We ran HSE06 on KLiSn2Br6 (#146) and found that its theoretical smallest direct gap is 3.235 eV.

When ScAlN2 (#166) is calculated with TASK, the theoretical smallest direct gap is 3.449 eV.

We ran r²SCAN on rutile SnO2 (under biaxial strain of +2% in the (100) plane) and found that its theoretical smallest direct gap is 1.545 eV. In experiments on SnO2 (P42/mnm), the band gap is 3.6 eV (n-type).

When GeSiO4 (#65) ((001) plane strained biaxially by -3%, remaining dimensions unchanged) is calculated with r²SCAN, the theoretical smallest direct gap is 4.809 eV.

When MgPb2SnTe4 (#12) is calculated with HSE06, the theoretical smallest direct gap is 1.003 eV.

When Mg3Hg2Se3Te2 (#8) is calculated with HSE06, the theoretical smallest direct gap is 1.180 eV and the hole mass (harmonic mean over directions) is 0.437 m_e.

We ran PBEsol on In2Sc3N5 (#12) (same cell size and shape as Y2Sc3N5) and found that its theoretical smallest direct gap is 1.308 eV.

We ran r²SCAN on InAl4PAs4 (#160) ((0001) plane strained biaxially by +3%, remaining dimensions unchanged) and found that its theoretical smallest direct gap is 1.367 eV.

We ran PBEsol+D3(BJ) on Bi4Se4Br3Cl (#8) and found that its theoretical smallest direct gap is 1.253 eV.

We ran DD-r²SCANH on AlBN2 (#115) and found that its theoretical smallest direct gap is 5.251 eV.

When Ga2AlNAs2 (#119) (pressurized to 5 GPa) is calculated with HSE12s, the theoretical smallest direct gap is 0.867 eV.

When AlIn3P3Sb (Pm) (+2.4% uniaxial strain along [100]) is calculated with r²SCAN+SOC, the theoretical smallest direct gap is 0.467 eV.

We ran HSE06 on SrCu2O2 (#141) (uniaxially strained by +1% along [001]) and found that its theoretical smallest direct gap is 3.160 eV. Measurements on unstrained SrCu2O2 (tetragonal, I41/amd) find an optical gap of 3.3 eV (direct, approximate).

We ran PBEsol on t-HfO2 (pressurized to 7.5 GPa) and found that its theoretical smallest direct gap is 4.683 eV. Measurements on HfO2 (monoclinic, P21/c) at ambient pressure find a smallest direct gap of 5.61 eV (powder, 300 K, diffuse reflectance).

When Ba3MoO6 (#12) (under biaxial strain of +0.75% in the (001) plane) is calculated with AK13, the theoretical smallest direct gap is 2.838 eV.

We ran MVS on Hf2N2Se (Immm) (on the lattice of Hf2N2S) and found that its theoretical smallest direct gap is 2.657 eV.